Q: What does HSEsol give for Ag2S in Cmcm?
A: The calculated band gap is 1.95 eV.
Measurements on Ag2S (P21/c) find a band gap of 0.9 eV (300 K).

Q: What does DFT-HSE06 give for MgMn2Sb2 in P-3m1?
A: The calculated band gap is 1.05 eV.

Q: What does DFT-HSE06 give for AgNpSe2 in No. 14?
A: The calculated band gap is 1.43 eV.

Q: What does DFT-HSE06 give for K2CuP in No. 63?
A: The calculated band gap is 1.89 eV.

Task: estimate the DFT-HSE06 result for FeSb2O6 in No. 136.
Answer: calculated band gap 0.46 eV

Q: What does DD-r2SCANH with spin-orbit coupling give for spinel ZnSc2Se4?
A: The calculated band gap is 1.07 eV.
In experiments on it, the band gap is 1.35 eV (powder, diffuse reflectance).

Q: What does DFT-HSE06 give for HgZn2Te3 in No. 44?
A: The calculated band gap is 1.31 eV.

Q: What does an optimally tuned hybrid with spin-orbit coupling give for Ti2SnO6 in No. 136?
A: The calculated band gap is 3.49 eV.